DFT results

Task: estimate the r²SCAN result for Mn2WGa (space group Fm-3m).
Answer: log moment slope with log volume 1.14 and hydrostatic bulk modulus 150 GPa

Task: estimate the r2SCAN+rVV10 result for Cs9ScO4 (space group I4/mcm).
Answer: log moment slope with log volume -0.16 and hydrostatic bulk modulus 3.7 GPa

Task: estimate the r²SCAN result for Ba2Fe4AsP3 (space group Amm2).
Answer: log moment slope with log volume 0.78 and hydrostatic bulk modulus 62.5 GPa

Q: What does r²SCAN give for Fe3Ni4 (space group Immm)?
A: The log moment slope with log volume is 0.54 and the hydrostatic bulk modulus is 196 GPa.

Task: estimate the r2SCAN+U result for Cu3CoO6 (space group Cmmm).
Answer: log moment slope with log volume 0.32 and hydrostatic bulk modulus 180 GPa

Q: What does r²SCAN give for Zr3Co2Au (space group P4/mmm)?
A: The log moment slope with log volume is 1.28 and the hydrostatic bulk modulus is 136 GPa.

Task: estimate the r²SCAN result for Fe2P (space group P-62m).
Answer: log moment slope with log volume 0.62 and hydrostatic bulk modulus 224 GPa
In the lab, it shows a bulk modulus of 165 GPa (powder).

Task: estimate the r²SCAN result for YFe4Ge2 (space group P4_2/mnm).
Answer: log moment slope with log volume 0.72 and hydrostatic bulk modulus 120 GPa

Task: estimate the r²SCAN result for NbMn4Sn (space group F-43m).
Answer: log moment slope with log volume 2.10 and hydrostatic bulk modulus 84.5 GPa

Q: What does r²SCAN give for GdNi (space group Cmcm)?
A: The log moment slope with log volume is 0.14 and the hydrostatic bulk modulus is 74.0 GPa.

Task: estimate the r²SCAN result for ScHf5Si4 (space group P4/m).
Answer: log moment slope with log volume -3.21 and hydrostatic bulk modulus 140 GPa

Q: What does r²SCAN give for Ti5TaSb2 (space group P-4m2)?
A: The log moment slope with log volume is 1.32 and the hydrostatic bulk modulus is 131 GPa.